First-principles data

B₂AsP in I4̄2d
functional: r2SCAN
V/N: 12.6 Å³ per atom

AlZn₂AgS₄ in I4̄2m
functional: HSE06
V/N: 20.6 Å³ per atom

tetragonal TiMg₂O₄
functional: r2SCAN
V/N: 10.7 Å³ per atom

TiMnPr₂O₆ in P2₁/c
functional: r2SCAN+U
V/N: 12.6 Å³ per atom

SrAl2O4 in P21
functional: HSEsol
V/N: 13.4 Å³ per atom
measured: volume 13.71 Å³/atom (diffraction)

TiAl3C3 in P63/mmc
functional: r2SCAN
V/N: 10.9 Å³ per atom

Nb₃NaTe₄O₁₆ in P2₁/m
functional: r2SCAN
V/N: 14.2 Å³ per atom
measured: volume 14.08 Å³/atom (diffraction)

Zr₆CN₃ in R3
functional: vdW-DF-cx
V/N: 14.4 Å³ per atom

PrGeSi in I4₁md
functional: r2SCAN
V/N: 22.3 Å³ per atom

SrGeP₂O₈ in C2/m
functional: r2SCAN
V/N: 12.2 Å³ per atom
measured: SrGeP2O8 (C2/c): volume 12.17 Å³/atom (293 K, diffraction)

V₂In₂O₇ in C2/m
functional: r2SCAN
V/N: 13.3 Å³ per atom

NiY₂P₂ in P6₃/mmc
functional: r2SCAN
V/N: 19.1 Å³ per atom

VTi₂ZnN₂ in P6₃/mmc
functional: r2SCAN
V/N: 11.7 Å³ per atom

rock salt YSb in Fm3̄m
functional: r2SCAN
V/N: 29.9 Å³ per atom
measured: volume 29.28 Å³/atom (diffraction)

Sn₂K₂S₃ in I2₁3
functional: r2SCAN+rVV10
V/N: 31.2 Å³ per atom

Sn₂Sr₅P₆ in Pbam
functional: r2SCAN+rVV10
V/N: 26.8 Å³ per atom